Simulation summary

hybrid DFT (HSE06) run on PbVO3 (P4mm) finished: theoretical E_g (direct) = 3.32 eV
hybrid DFT (HSE06) run on β-AgI (P63mc) finished: theoretical E_g (direct) = 2.53 eV, theoretical electronic band gap E_g with SOC included = 2.26 eV; vs expt.: band gap 2.8 eV (wurtzite, 300 K), band gap 2.8 eV
HSE06+D3 run on PdPbO3 (R-3) finished: theoretical E_g (direct) = 2.66 eV, theoretical electronic band gap E_g with SOC included = 2.03 eV, calculated density = 8.04 g cm⁻³, decomposition energy ΔE_d (compound minus competing phases) = 116 meV per atom
hybrid DFT (HSE06) run on LiAl5O2N4 (Pmc21) finished: theoretical E_g (direct) = 5.48 eV
hybrid DFT (HSE06) run on SiC (Aem2) finished: theoretical E_g (direct) = 3.78 eV; vs expt.: SiC (3C, F-43m): smallest direct gap 6.0 eV (298 K)
DFT (r2SCAN) run on GaScO3 (P63cm) finished: theoretical E_g (direct) = 4.00 eV
hybrid DFT (HSE06) run on K2C2O4·H2O (C2/c) finished: theoretical E_g (direct) = 5.34 eV
hybrid DFT (HSE06) run on α-strontium metasilicate (C2/c) finished: theoretical E_g (direct) = 6.48 eV